{"compound": "LaCoO3 (lanthanum cobaltite)", "space_group": "No. 6", "method": "HSE06", "cell volume per atom [Å³/atom]": 13.8, "observed": "LaCoO3 (Pm-3m): volume 11.15 Å³/atom (diffraction)"}
{"compound": "VCdNaO4", "space_group": "No. 63", "method": "r2SCAN", "cell volume per atom [Å³/atom]": 13.4, "observed": "volume 13.19 Å³/atom (diffraction)"}
{"compound": "LaTaO4 (lanthanum tantalate)", "space_group": "No. 15", "method": "PBE", "cell volume per atom [Å³/atom]": 14.1, "observed": "LaTaO4 (Cmc21): volume 13.72 Å³/atom (diffraction)"}
{"compound": "ZnS2O7 (zinc disulfate)", "space_group": "No. 5", "method": "r2SCAN", "cell volume per atom [Å³/atom]": 12.0}
{"compound": "CoCaSi2O6 pyroxene", "method": "PBE", "cell volume per atom [Å³/atom]": 11.4, "observed": "volume 11.09 Å³/atom (diffraction)"}
{"compound": "K3LuI6", "space_group": "C2", "method": "r2SCAN+rVV10", "cell volume per atom [Å³/atom]": 44.9}
{"compound": "Na2ZnSiS4", "space_group": "Pc", "method": "HSEsol", "cell volume per atom [Å³/atom]": 22.1}
{"compound": "PaTh2O6", "space_group": "No. 139", "method": "r2SCAN", "cell volume per atom [Å³/atom]": 14.3}
{"compound": "LuRe2OsSi2", "space_group": "Amm2", "method": "PBEsol", "cell volume per atom [Å³/atom]": 16.0}
{"compound": "NaLaS2 (sodium lanthanum sulfide)", "space_group": "No. 164", "method": "r2SCAN+rVV10", "cell volume per atom [Å³/atom]": 25.4}
{"compound": "Cs2PdF6", "space_group": "Fm-3m", "method": "r2SCAN", "cell volume per atom [Å³/atom]": 20.3, "observed": "volume 20.25 Å³/atom (diffraction)"}
{"compound": "Mn2OCl2", "space_group": "Fddd", "method": "r2SCAN+U+rVV10", "cell volume per atom [Å³/atom]": 17.9}
{"compound": "PbCuO2Br", "space_group": "Cmmm", "method": "r2SCANh", "cell volume per atom [Å³/atom]": 19.4}
{"compound": "LiBaPdAl", "space_group": "P4/nmm", "method": "PBE", "cell volume per atom [Å³/atom]": 28.6}
{"compound": "Ruddlesden–Popper TiLaKO4", "method": "PBE", "cell volume per atom [Å³/atom]": 14.5, "observed": "volume 14.20 Å³/atom (298 K, diffraction)"}
{"compound": "UThCP", "space_group": "No. 129", "method": "r2SCAN", "cell volume per atom [Å³/atom]": 20.8}